Computed values

La2RuMnO6 [Fm-3m] | PET-OMat-S (machine-learned potential) | lowest ω$_{opt}$(Γ) (< 0 if imaginary): -238.8 cm-1
ordered GaAs$_{0.5}$Sb$_{0.5}$ [P3m1, no. 156] | DFT-PBE | incompressibility: 51 GPa
rutile NiF2 [P42/mnm] | mBJ | largest atomic spin magnetic moment: 1.870 μ_B; vs experimental value: ordered moment = 2 μB (tetragonal, for Ni, 23 K)
rock-salt TiC [Fm-3m] | DFT-PBEsol | incompressibility: 270 GPa; vs experimental value: bulk modulus = 242 GPa (rock-salt)
MgCr6Al2GaAs3 [P-6m2], +0.5% biaxial strain in the (0001) plane | DFT-PBE | a-axis lattice constant: 5.027 Å | lattice parameter c: 8.463 Å | theoretical density: 6.138 g/cm3 | average distance from each atom to its closest neighbor: 2.559 Å | distance from magnesium to the closest atom in its first coordination shell: 2.825 Å | first-shell Mg bond distance (max.): 3.267 Å
Cd2SSe [P4/nmm], at 1.5 GPa | rVV10 | lowest ω$_{opt}$(Γ) (< 0 if imaginary): 39.97 cm-1
ordered Zr$_{0.75}$Ti$_{0.25}$Zn$_2$ [R3m, no. 160], under uniaxial strain of +1.5% in the [0001] direction | CHGNet 0.3.0 (machine-learned potential) | strain energy E$_s$: 0.662 meV atom⁻¹ | applied uniaxial stress (σ > 0 for tension): 0.869 GPa
ReSTe [F-43m, no. 216] | DFT-PBE | V/N: 22.0 Å^3/atom; vs experimental value: volume = 21.19 Å³/atom (diffraction)
ordered Ga$_{0.25}$Al$_{0.75}$N [P-43m, no. 215] | HSE06@PBE | theoretical energy band gap: 4.63 eV; vs experimental value: Ga0.25Al0.75N (alloy, wurtzite, P63mc): band gap = 5.25 eV (film, 300 K, deep-UV photoluminescence)
Au$_2$BiScO$_4$ [P-3m1, no. 164], under biaxial strain of +1.5% in the (0001) plane | DFT-r2SCAN | V/N: 16.3 Å^3/atom
Al$_2$NP [P3m1, no. 156], under biaxial strain of +2.4% in the (10-10) plane | DFT-PBEsol | theoretical energy band gap: 0.00 eV
zinc-blende CdTe | HSE06@PBE | theoretical energy band gap: 1.46 eV; vs experimental value: band gap = 1.5 eV (zinc blende)
tetragonal CsReO$_4$ [I4$_1$/amd, no. 141] | MACE-MPA-0 (machine-learned potential) | V/N: 24.1 Å^3/atom
Mn$_2$CoNiGe$_2$ [P-6m2, no. 187], -1.5% biaxial strain in (0001), no Poisson relaxation | rev-vdW-DF2 | average DOS within approximately ±0.2 eV of the Fermi level: 0.785 states/eV per atom | electron spin polarization in an energy window around E$_F$: -19.60 % | largest atomic spin magnetic moment: 2.490 μ_B | strain energy E$_s$: 8.500 meV atom⁻¹ | average in-plane stress (tensile positive): -7.225 GPa
CdGa$_2$Se$_4$ [Fmm2, no. 42] | DFT-PBEsol | theoretical energy band gap: 0.87 eV; vs experimental value: CdGa2Se4 (I-4): band gap = 2.43 eV (single crystal, photoelectric measurements)
Cu$_3$Al$_5$ [Pmm2, no. 25], under uniaxial strain of -2.25% in the [001] direction | PBE+D3(BJ) | average DOS within approximately ±0.2 eV of the Fermi level: 0.336 states/eV per atom
CuAgCl2 [P-4m2] | DFT-PBEsol (remark: without LO-TO splitting) | highest optical phonon frequency at Γ: 240 cm-1
Bi2RuAlO6 [P4/mmm] | CHGNet 0.3.0 (machine-learned potential) | lowest ω$_{opt}$(Γ) (< 0 if imaginary): -287.2 cm-1
Fe3Pd [P-6m2] | DFT-r2SCAN | magnetization M: 2.24 μB per atom
CuSe$_2$NbO$_7$ [Cmcm, no. 63] | r2SCAN+D3(BJ) | V/N: 13.1 Å^3/atom
Ag$_{12}$Sn$_3$Sb [Pmm2, no. 25] | DFT-PBEsol | average DOS within approximately ±0.4 eV of the Fermi level: 0.259 states/eV per atom
alpha-quartz GeO$_2$ [P3$_2$21, no. 154] | DFT-PBEsol (remark: doubtful) | hole effective mass (harmonic mean over directions): 4.244 mₑ
InAlO$_3$ [P6$_3$/mmc, no. 194] | GLLB-SC | theoretical lowest direct band-gap energy E$_{dir}$: 4.945 eV
ordered CdSe$_{0.25}$Te$_{0.75}$ [P3m1, no. 156] | DFT-PBEsol | hole effective mass (harmonic mean over directions): 0.130 mₑ
RuRhCo$_2$ [P3m1, no. 156], under biaxial strain of -0.75% in the (0001) plane | PW91 | average DOS within approximately ±0.2 eV of the Fermi level: 1.046 states/eV per atom | average v$_F$: 3.694 10⁵ m/s | electron spin polarization in an energy window around E$_F$: -7.40 % | largest atomic spin magnetic moment: 1.683 μ_B
In$_2$GaN$_2$Sb [P3m1, no. 156] | DFT-PBEsol | theoretical density: 6.773 g/cm3 | average distance from each atom to its closest neighbor: 2.194 Å | a-axis lattice constant: 3.291 Å | lattice parameter c: 23.48 Å | ⟨d⟩ from the N site to its 4 NNs: 2.065 Å
RuCuAl [I4mm] | DFT-PBE | formation energy per atom: -0.17 eV/atom
Ca$_2$Zn$_3$O$_5$ [Immm, no. 71] | CHGNet 0.3.0 (machine-learned potential) | lowest ω$_{opt}$(Γ) (< 0 if imaginary): -183.7 cm-1
Nb3Ag [Pm-3m] | DFT-PBEsol | V/N: 17.3 Å^3/atom
ordered Ba$_{0.5}$Ca$_{0.5}$ZrO$_3$ [Fm-3m, no. 225] | DFT-PBEsol | V/N: 14.3 Å^3/atom
MoSTe [F-43m, no. 216] | revPBE | average DOS within approximately ±0.4 eV of the Fermi level: 0.717 states/eV per atom
Ta$_7$Co$_6$ μ phase | RPBE | V/N: 14.7 Å^3/atom